compound, symmetry, case, experiment, method, remark, result
CaHfO6Sc2, "P4/mmm, No. 123", -, -, DFT (PBE), -, theoretical electronic band gap 1.7 eV
Ga2Pb2Te5, "P-3m1, No. 164", -1% biaxial strain in the (11-20) plane, -, rev-vdW-DF2, -, lattice parameter c 16.68 angstrom; crystallographic density D_x 7.369 g cm⁻³; average nearest-neighbor distance ⟨d_NN⟩ 2.986 angstrom; shortest bond length from Te to its first coordination sphere 2.841 angstrom; distance from tellurium to the furthest atom in its first coordination sphere 3.223 angstrom; lattice strain Δd/d_0 of the (11-20) planes 1.658 %
GeSi, "C2/c, No. 15", -, -, RPBE, -, V/N 23 Å³ per atom
CoSi4Ti3, "Pmmm, No. 47", at 16 GPa, -, r2SCAN meta-GGA, -, N(E) within ~0.2 eV of E_F 0.595 states/eV per atom; electron spin polarization in an energy window around E_F -12.64 %; largest local magnetic moment (spin contribution) 1.245 μB
NbW3Se5Te3, Cm, +3% biaxial strain in the (100) plane, -, PBE+D3(BJ), -, elastic strain energy 20.84 meV atom⁻¹; mean in-plane stress σ_∥ (positive = tensile) 5.070 GPa
villiaumite (FNa), -, +2% uniaxial strain along [110], unstrained FNa (Fm-3m): band gap = 11.5 eV (approximate), GW (G₀W₀@PBE), -, theoretical electronic band gap 10.3 eV
GeSi2N4, R3m, -, -, r2SCAN meta-GGA, -, "relative permittivity ε_r (electronic contribution, averaged over directions) 5.347"
Al2LaO6Y, "I-42m, No. 121", at 4 GPa, -, DFT (PBEsol), -, relative volume change -1.852 %
VSSe, P63mc, -, -, PBE+D3(BJ), -, net spin moment 0.3 μB/atom
B4Co2Mo, "Immm, No. 71", -3% uniaxial strain along [001], "B4Co2Mo (Immm): a = 3.013, b = 3.072, c = 12.524 Å (single crystal, 293 K, single-crystal X-ray diffraction, on the paper's own axes)", DFT (PBE), -, a-axis lattice constant 3.046 angstrom; lattice parameter b 3.091 angstrom; lattice parameter c 12.06 angstrom; crystallographic density D_x 7.514 g cm⁻³; average nearest-neighbor distance ⟨d_NN⟩ 1.914 angstrom; shortest bond length from B to its first coordination sphere 1.777 angstrom
TiMoAlC, P-3m1, +2% biaxial strain in the (0001) plane, -, PET-OMat-S (machine-learned potential), -, V/N 14 Å³ per atom
BaCaO6Zr2, "P4/mmm, No. 123", -, -, HSE03, -, theoretical lowest direct bandgap 4.937 eV
As4GaIn5P2, "Cm, No. 8", -, -, PET-OMAD-S+D3(BJ) (machine-learned potential), without LO-TO splitting, highest optical phonon frequency at Γ 335 cm^-1
AlB2-type B2Zr, -, -1.2% biaxial strain in the (0001) plane, -, PET-MAD-S 1.6 (machine-learned potential), -, min. optical phonon freq. at Γ (imag. as negative) 429.0 cm^-1
GeNi2Pd2Si3, "Pm, No. 6", +1.5% uniaxial strain along [001], -, DFT (PBE), -, N(E) within ~0.2 eV of E_F 0.345 states/eV per atom; elastic strain energy 1.189 meV atom⁻¹; uniaxial stress σ (positive in tension) 1.640 GPa
CrO6W, "Cmmm, No. 65", -, -, PET-OMAD-S (machine-learned potential), -, min. optical phonon freq. at Γ (imag. as negative) -597.7 cm^-1